Calculated properties

Q: What does DFT (PBEsol) give for orthorhombic PtSi (Pnma) (-3% biaxial strain in the (001) plane)?
A: The longest distance from Si to its first shell of neighbours is 2.761 Å and the strain normal to the (001) plane is 3.244 %.

Task: estimate the DFT (PBEsol) result for NiAl5Ta2Ti2 (P4mm, tetragonal).
Answer: density 7.117 g/cm³, mean distance to the nearest neighbour 2.707 Å, lattice constant a 2.811 Å, lattice constant c 19.23 Å and mean distance from the Al site to its first shell of neighbours 2.911 Å

Q: What does DFT (PBE) give for wurtzite AlN (P63mc)?
A: The lattice constant a is 3.129 Å, the lattice constant c is 5.016 Å, the density is 3.201 g/cm³, the mean distance to the nearest neighbour is 1.902 Å, the shortest distance from N to its first shell of neighbours is 1.902 Å and the longest distance from N to its first shell of neighbours is 1.914 Å.
When it is measured, a = 3.11, c = 4.975 Å (hcp) and the density is 3.26 g/cm³ (2H).

Q: What does r2SCAN meta-GGA give for cristobalite-type BPO4 (I-4) (+1% uniaxial strain along [100], other dimensions held) (remark: doubtful)?
A: The shortest distance from P to its first shell of neighbours is 1.527 Å and the longest distance from P to its first shell of neighbours is 1.528 Å.

Task: estimate the SevenNet-0 (machine-learned potential) result for NbTaY2O8 (P2, monoclinic) (-1.5% uniaxial strain parallel to [010]).
Answer: energy relative to the unstrained cell 1.062 meV/atom and uniaxial stress, positive in tension -1.813 GPa

Task: estimate the MACE-MPA-0 (machine-learned potential) result for Al2Cu (I4/mmm, tetragonal).
Answer: volume 14.6 Å³ per atom
When Al2Cu (I4/mcm) is measured, the volume is 14.96 Å³/atom (diffraction).

Task: estimate the DFT (PBE) result for Ba2TiSnO6 (Fm-3m).
Answer: shear modulus (Hill average) 93.97 GPa, Young's modulus (Hill average) 232.8 GPa, elastic constant C11 262.2 GPa, elastic constant C12 91.49 GPa and elastic constant C44 100.2 GPa

Task: estimate the revPBE+D3(BJ) result for CaMgSeTe (R3m).
Answer: hole mass (harmonic mean over directions) 0.390 m_e, shear modulus (Hill average) 33.98 GPa, Young's modulus (Hill average) 84.12 GPa, elastic constant C11 94.32 GPa and elastic constant C12 30.98 GPa

Task: estimate the GFN1-xTB (tight binding) result for SnGeSi4N8 (Pm, monoclinic) ((001) biaxial strain, ε = -0.5%).
Answer: energy relative to the unstrained cell 0.546 meV/atom and mean in-plane stress, positive in tension -1.492 GPa

Task: estimate the DFT (PBE) result for LaAgSTe (P21/c) (+1.6% biaxial strain in the (010) plane).
Answer: energy relative to the unstrained cell 3.296 meV/atom and mean in-plane stress, positive in tension 1.289 GPa

Q: What does DFT (PBE) give for a freestanding sheet of ordered SnS1.5Se0.5 (remark: doubtful)?
A: The electron affinity is 5.49 eV.

Q: What does HSE06@PBE give for AlGa2Sb3 (I-4m2, tetragonal) ((001) biaxial strain, ε = -1%)?
A: The calculated smallest direct gap is 1.162 eV.

Task: estimate the r2SCAN meta-GGA result for Nb2W2As3P5 (Cm) (+2% uniaxial strain along [010]).
Answer: longest distance from W to its first shell of neighbours 2.943 Å and mean transverse strain -0.439 %

Task: estimate the r2SCAN meta-GGA result for LuAgS2 (I41/amd) (-1.6% biaxial strain in the (100) plane).
Answer: mean electron effective mass 0.29 electron masses

Task: estimate the PET-OMat-S (machine-learned potential) result for NaBiSe2 (Imma).
Answer: formation energy -0.67 eV per atom

Q: What does DFT (PBEsol) give for Sn2Cu3Co3 (R3m, rhombohedral)?
A: The volume is 13.0 Å³ per atom.

Task: estimate the DFT-LDA result for KCr3O8 (C2/m) (+2% uniaxial strain along [001]).
Answer: largest spin moment on one atom 1.710 μB

Q: What does MACE-MPA-0 (machine-learned potential) give for cubic perovskite FeCaO3 (Pm-3m, cubic)?
A: The volume is 11.5 Å³ per atom.

Q: What does PET-OMat-S (machine-learned potential) give for Pb3Ge2Se5 (R-3m, rhombohedral)?
A: The lowest optical phonon at the zone centre (negative if imaginary) is -64.56 cm⁻¹.

Task: estimate the rev-vdW-DF2 result for PtHfSe4 (C2/m, monoclinic) ((100) biaxial strain, ε = -2%).
Answer: energy relative to the unstrained cell 6.549 meV/atom and mean in-plane stress, positive in tension -2.225 GPa

Task: estimate the DFT (PBE) result for NbTa2O6 (P-3m1) (+2.4% biaxial strain in the (0001) plane).
Answer: lattice constant a 3.714 Å, lattice constant c 7.945 Å, density 9.638 g/cm³, mean distance to the nearest neighbour 2.094 Å, shortest distance from Ta to its first shell of neighbours 2.018 Å and longest distance from Ta to its first shell of neighbours 2.250 Å

Task: estimate the PET-OMat-S (machine-learned potential) result for GaK3F6 (Fm-3m, cubic).
Answer: volume 17.4 Å³ per atom
In experiments on it, the volume is 16.26 Å³/atom (diffraction).

Task: estimate the PET-OMAD-S (machine-learned potential) result for HgAu (P63/mmc, hexagonal).
Answer: formation energy 0.01 eV per atom

Q: What does DFT (PBE) give for GaZnMg14 (Amm2, orthorhombic)?
A: The density is 2.264 g/cm³, the mean distance to the nearest neighbour is 3.052 Å, the lattice constant a is 10.08 Å, the lattice constant b is 6.359 Å, the lattice constant c is 10.88 Å and the mean distance from the Ga site to its 12 nearest neighbours is 3.092 Å.

Task: estimate the DFT-LDA result for PbSnSeTe (Pmn21, orthorhombic) (remark: doubtful: it includes the strain energy of another functional's geometry).
Answer: formation energy -0.32 eV per atom

Task: estimate the DFT (PBE) result for β-Sn3N4 (+1.5% axial strain along [0001] at fixed cross-section).
Answer: energy relative to the unstrained cell 2.894 meV/atom and uniaxial stress, positive in tension 3.491 GPa

Q: What does rev-vdW-DF2 give for TiSiCSn (R3m)?
A: The volume is 16.6 Å³ per atom.

Q: What does DFT-LDA give for Pd2CaAs2 (I4/mmm, tetragonal) ((001) biaxial strain, ε = -3%)?
A: The calculated band gap is 0.00 eV.
In experiments on unstrained Pd2CaAs2 (I4/mmm), the band gap is 0 eV (a metal, no gap).

Task: estimate the SevenNet-l3i5 (machine-learned potential) result for Ti2SnO6 (C222) (on the lattice of SnGe2O6) (remark: without LO-TO splitting).
Answer: highest zone-center phonon frequency 1063 cm⁻¹

Q: What does r2SCAN meta-GGA give for B1 NaF?
A: The lattice constant a is 4.582 Å, the density is 2.899 g/cm³, the mean distance to the nearest neighbour is 2.291 Å, the shortest distance from Na to its first shell of neighbours is 2.291 Å and the longest distance from Na to its first shell of neighbours is 2.291 Å.
As measured, it has a = 4.623 Å (rocksalt) and a density of 2.804 g/cm³ (cubic, single crystal, 300 K).

Task: estimate the MACE-MPA-0 (machine-learned potential) result for NiCoGeSi (P21, monoclinic) ((010) biaxial strain, ε = -1.5%).
Answer: energy relative to the unstrained cell 4.509 meV/atom and mean in-plane stress, positive in tension -4.190 GPa

Task: estimate the DFT (PBE) result for SnZrO4 (P21, monoclinic) (at the lattice parameters of GeSnO4).
Answer: calculated band gap 2.66 eV